DFT results

YAuOSe [Cmme] by LDA (VWN) (remark: doubtful) → hole eff. mass (directional harmonic avg.) 0.296 m0
BaSiTeO6 [P-6c2] by HSE06 hybrid DFT → computed VBM–CBM gap 5.21 eV
Pb3SnSTe3 [R3m] by DFT (PBEsol) → modulus of rigidity (Hill average) 28.79 GPa, VRH-averaged elastic modulus E 72.11 GPa, C11 85.53 GPa, C12 23.61 GPa, C13 37.41 GPa
Y2ScRh3Ni3In3 [Imm2] by SG4 → average volume per atom 16.7 Å³/atom
Hf2TaVS4Se4 [C2/m] by rMGGAC → N(E) within ~0.4 eV of E_F 0.167 states/eV per atom, spin polarization near the Fermi level 68.21 %, maximum spin magnetic moment on a single atom 1.834 μ_B
BiSO3F [P21/m] by N12 → hole eff. mass (directional harmonic avg.) 1.368 m0
Fe3PbGe2 [P-6m2] by PBEsol+SOC → N(E) within ~0.2 eV of E_F 0.936 states/eV per atom, maximum spin magnetic moment on a single atom 2.091 μ_B, maximum absolute local orbital moment 0.059 μ_B
Nb3V2Cr [Cmmm] by HSE06 hybrid DFT → N(E) within ~0.4 eV of E_F 0.872 states/eV per atom, largest normal-mode wavenumber at the simulation cell's Brillouin-zone center 280.2 cm-1
YOsH6 [R-3m] by r2SCAN meta-GGA → N(E) within ~0.2 eV of E_F 0.069 states/eV per atom, spin polarization near the Fermi level -61.69 %
Sc2O2S [P-3m1], -1.5% uniaxial strain along [0001] by HSE06 hybrid DFT → computed direct band gap 4.010 eV
Hf2PtS6 [P-3m1], -1% [11-20] uniaxial strain by rVV10 → lowest zone-center optical phonon frequency (negative if imaginary) 21.73 cm-1
BiAuTe2 [R-3m] by LAK → computed VBM–CBM gap 0.88 eV
8H-SiC by WC → computed VBM–CBM gap 1.73 eV [experiment: band gap 2.86 eV (8H, indirect, exciton gap)]
Sr2ScAg3 [P4/mmm] by PET-OMat-S (machine-learned potential) → lowest zone-center optical phonon frequency (negative if imaginary) 45.96 cm-1
Li2PbSe3 [Imm2] by DFT (PBEsol) → electron effective mass 0.27 m0
RbLi5O6 [Imm2] by mBJ → computed VBM–CBM gap 4.74 eV
Nb2GaSb3 [P-4m2] by WC → N(E) within ~0.2 eV of E_F 0.310 states/eV per atom
CaLaN4 [C2] by PET-OMAD-S (machine-learned potential) (remark: without LO-TO splitting) → highest Γ-point phonon frequency 1502 cm-1
Pb4GeSe2Te3 [R3m] by r2SCAN meta-GGA (remark: doubtful) → hole eff. mass (directional harmonic avg.) 0.149 m0
corundum-type Mn2O3 [R-3c] by r²SCAN+SOC → N(E) within ~0.2 eV of E_F 0.345 states/eV per atom, maximum spin magnetic moment on a single atom 3.873 μ_B, maximum absolute local orbital moment 0.015 μ_B [experiment: Mn2O3 (Pbca): ordered moment 3.1 μB (for Mn, 2 K, neutron powder diffraction)]
AgCuAl4 [R-3m] by PET-MAD-S 1.6 (machine-learned potential) → B_0 98 GPa
Y4Ti4Ga3Ge [I4mm] by PET-OMat-S (machine-learned potential) (remark: without LO-TO splitting) → highest Γ-point phonon frequency 241 cm-1
CsRbLi4F6 [Cmmm] by PBEsol+D3(BJ) → average volume per atom 12.4 Å³/atom
SrSn2Bi [P4/mmm] by vdW-DF3-opt1 → heat of formation -0.49 eV atom⁻¹